Calculated properties

[HSE] ordered W0.75Mo0.25N(110) surface (Pmn21, #31), 8.1 Å film: work function φ = 3.82 eV
[r²SCAN] SrZr2Pt2 (I4/mmm, #139), neutral native Sr interstitial, 25-atom cell: largest displacement of a host atom = 0.653 angstrom
[HSEsol] SrZn2Sn2 (P21/m, #11): mean density of states in a window of roughly ±0.2 eV centred on E_F = 0.166 states/eV per atom
[r²SCAN] Pd12AuIn3 (P4/mmm, #123), neutral missing Pd atom (site 5 of 5), 32-atom cell: mean density of states in a window of roughly ±0.4 eV centred on E_F = 0.721 states/eV per atom
[r2SCAN+D3(BJ)] TiV2Se6 (C2/m, #12): net spin moment = 0.26 Bohr magnetons per atom
[mBEEF] orthorhombic barium metasilicate, Sn-for-Si substitution, 1 in 8 (remark: doubtful: it includes the strain energy of another functional's geometry): substitutional energy = 5.43 eV
[r²SCAN] 2H-ScCuO2, Si-for-O substitution, 6.25% Si: calculated maximum bandgap in the neighbourhood of the Fermi energy = 1.224 eV, calculated gap between the highest occupied and lowest unoccupied levels = 0.025 eV [observed: undoped ScCuO2 (3-layer polytype, R-3m): optical gap = 3.88 eV (powder, UV-vis absorption spectra)]
[r²SCAN] RbLi2F3 (I4/mmm, #139): CBM effective mass = 0.58 mₑ
[GGA-PBEsol] Y3Ni2CuAl3(10-10) surface (P-62m, #189), 6.0 Å film: mean density of states in a window of roughly ±0.2 eV centred on E_F = 0.728 states/eV per atom
[HSE] V6Mo2Mn(010) surface (C2/m, #12), 6.4 Å film (remark: doubtful: it includes the strain energy of another functional's geometry): surface formation energy = 3.02 J/m^2
[HSE] EuFe2Si2 (I4/mmm, #139): mean density of states in a window of roughly ±0.2 eV centred on E_F = 0.501 states/eV per atom, spin polarisation in the vicinity of the Fermi level = -1.34 %, largest atomic spin magnetic moment = 6.856 μ_B
[PET-OMat-S (machine-learned potential)] SrTiP2O8 (C2/c, #15), Ge-for-P substitution, 1 in 8: substitutional energy = 4.17 eV
[rVV10] CaSb2F12 (C2, #5): a = 5.175 angstrom, b = 8.900 angstrom, lattice parameter c = 9.748 angstrom
[r²SCAN] cubic tin dioxide (Pa-3, #205), Mo-for-Sn substitution, 6.25% Mo: a = 5.098 angstrom, average bond length at the dopant site (6 nearest neighbors) = 2.045 angstrom, change in cell volume per atom = -0.182 %
[GGA-PBEsol] ε-dititanium nitride, Hf-for-Ti substitution, 25% Hf: mean density of states in a window of roughly ±0.4 eV centred on E_F = 0.499 states/eV per atom
[vdW-DF3-opt1] Ca3YAu4 (Im-3m, #229), Mg-for-Ca substitution, 1 in 12: substitutional energy = 0.65 eV